DFT results

Sb4Se4TeS (P2/m)
functional: HSE06+D3(BJ)
volume: 26 Å³ per atom

LaSeO3Cl (No. 11)
functional: BEEF-vdW
volume: 24 Å³ per atom

titanium tungsten oxide (Ti3WO8) (No. 71)
functional: DFT (PBEsol)
remark: doubtful
volume: 11 Å³ per atom

HfNi2P2 (P-3m1)
functional: WC
volume: 14 Å³ per atom

A15 trichromium silicide, (111) plane strained biaxially by -3%
functional: BLYP
volume: 12 Å³ per atom
measured: unstrained Cr3Si (Pm-3n): volume = 11.81 Å³/atom (diffraction)

In2Ga2STe3 (Pm)
functional: rVV10
volume: 32 Å³ per atom

B4Sb3As (No. 215)
functional: DFT (PBEsol)
volume: 17 Å³ per atom

Hf2NbSe2Te4 (P3m1), +1.5% uniaxial strain along [11-20]
functional: HSE06+D3(BJ)
volume: 25 Å³ per atom

Si3Al5 (No. 65)
functional: SCAN
volume: 15 Å³ per atom

Ga2Al4P3Sb3 (No. 156)
functional: DFT (r2SCAN)
volume: 25 Å³ per atom

Ca3CoC4 (C2/m)
functional: DFT (r2SCAN)
volume: 15 Å³ per atom

TlInSeCl6 (No. 82)
functional: DFT (r2SCAN)
volume: 27 Å³ per atom

FeAu2Cu (P4/mmm)
functional: r2SCAN+rVV10
volume: 15 Å³ per atom

intermetallic Hf2Zn2Sn (No. 65)
functional: hybrid DFT (HSE06)
volume: 19 Å³ per atom

MgAlInSe4 (Imma)
functional: hybrid DFT (HSE06)
volume: 24 Å³ per atom

hafnium vanadium germanide (HfVGe2) (No. 44)
functional: hybrid DFT (HSE06)
remark: doubtful: it relaxed to a cell whose proportions differ from the given one's by over 8%
volume: 18 Å³ per atom

intermetallic RuTi (No. 166)
functional: PET-OMAD-S (machine-learned potential)
volume: 14 Å³ per atom
measured: RuTi (Pm-3m): volume = 14.42 Å³/atom (diffraction)

RuB (ruthenium monoboride) (No. 187)
functional: hybrid DFT (HSE06)
volume: 10 Å³ per atom

scandium oxide (Sc2O) (No. 141)
functional: DFT (PBEsol)
volume: 15 Å³ per atom

strontium lanthanum silver antimonide (SrLaAg2Sb2) (No. 164)
functional: SevenNet-l3i5 (machine-learned potential)
volume: 28 Å³ per atom

sodium lithium rhodium chloride (Na2LiRhCl6) (No. 146), +0.8% strain applied along the [0001] axis
functional: DFT (r2SCAN)
volume: 24 Å³ per atom

intermetallic Ni2CuAl (No. 119)
functional: DFT (LDA)
volume: 11 Å³ per atom

NbPtCu2 (P4/mmm)
functional: OFR2
volume: 14 Å³ per atom

Nb2MoZn (P4/mmm), -1.5% uniaxial strain along [110]
functional: PET-OMat-S (machine-learned potential)
volume: 17 Å³ per atom

K3BrCl2F6 (No. 12)
functional: HISS
volume: 23 Å³ per atom

MgScIrSn (F-43m)
functional: DFT (r2SCAN)
volume: 18 Å³ per atom

Mo2Ru2CoIrSi6 (Fmm2)
functional: hybrid DFT (HSE06)
volume: 15 Å³ per atom

magnesium zinc selenide (MgZnSe2) (No. 115)
functional: DFT (LDA)
volume: 23 Å³ per atom

Mg3HgZn2S2Se4 (No. 1)
functional: r2SCAN+D4
volume: 24 Å³ per atom

Ag3AuS2 (R-3m)
functional: MACE-MPA-0 (machine-learned potential)
volume: 26 Å³ per atom
measured: Ag3AuS2 (P4132): volume = 19.13 Å³/atom (diffraction)

Sn7C (P-43m)
functional: DFT (r2SCAN)
volume: 30 Å³ per atom

Ca2SnGeS4 (P2/m)
functional: MS1
volume: 23 Å³ per atom